Calculations on LaCuS2 in P21/c (pressure: 16 GPa) with PBEsol yield a volume of 16.9 Å³ per atom. In the lab, LaCuS2 (P21/c) at ambient pressure shows a volume of 20.70 Å³/atom (diffraction).
With PBE+U, we obtain for Ba4Co6SeO16 in Fmm2 a magnetic moment of 0.00 μB per atom.